{"formula": "Mg3Be2N3F", "sg": "#11", "xc": "HSE06", "volume per atom [Å³/atom]": 8.9}
{"formula": "beta-BeO", "xc": "r2SCAN", "volume per atom [Å³/atom]": 7.1, "experiment": "volume = 6.97 Å³/atom (diffraction)"}
{"formula": "WMo3Se2S6", "sg": "#156", "xc": "HSE06+D3", "volume per atom [Å³/atom]": 17.2}
{"formula": "Cd3ZnS4", "sg": "#31", "xc": "r²SCAN+rVV10", "volume per atom [Å³/atom]": 23.5}
{"formula": "BaCa2MgCd5AsP5", "sg": "#8", "xc": "r2SCAN", "volume per atom [Å³/atom]": 23.7}
{"formula": "LiBaN", "sg": "#29", "xc": "r²SCAN+rVV10", "volume per atom [Å³/atom]": 18.2}
{"formula": "rock-salt MgC", "xc": "r2SCAN", "volume per atom [Å³/atom]": 12.4}
{"formula": "InGaSe3", "sg": "#8", "xc": "r²SCAN+rVV10", "volume per atom [Å³/atom]": 26.8}
{"formula": "SnS", "sg": "#129", "xc": "optB86b-vdW", "volume per atom [Å³/atom]": 25.0, "experiment": "SnS (Pnma): volume = 24.31 Å³/atom (diffraction)"}
{"formula": "Na2W2O7", "sg": "#4", "xc": "r2SCAN", "volume per atom [Å³/atom]": 12.4, "experiment": "Na2W2O7 (Cmce): volume = 14.36 Å³/atom (diffraction)"}
{"formula": "Cu3GeSe4", "sg": "#121", "xc": "r2SCAN", "volume per atom [Å³/atom]": 21.1}
{"formula": "gamma-TeO2", "sg": "#19", "xc": "HSE06", "volume per atom [Å³/atom]": 16.5, "experiment": "volume = 15.23 Å³/atom (diffraction)"}
{"formula": "SbOF2", "sg": "#2", "xc": "HSE06+D3", "volume per atom [Å³/atom]": 15.4}
{"formula": "Mn2CuBi2", "sg": "#187", "xc": "r2SCAN", "volume per atom [Å³/atom]": 21.4}
{"formula": "HgAl2SiAs4", "sg": "#121", "xc": "r²SCAN+rVV10", "volume per atom [Å³/atom]": 23.1}
{"formula": "Tl2SrSb4Si4O20", "sg": "#7", "xc": "r²SCAN+rVV10", "volume per atom [Å³/atom]": 14.3}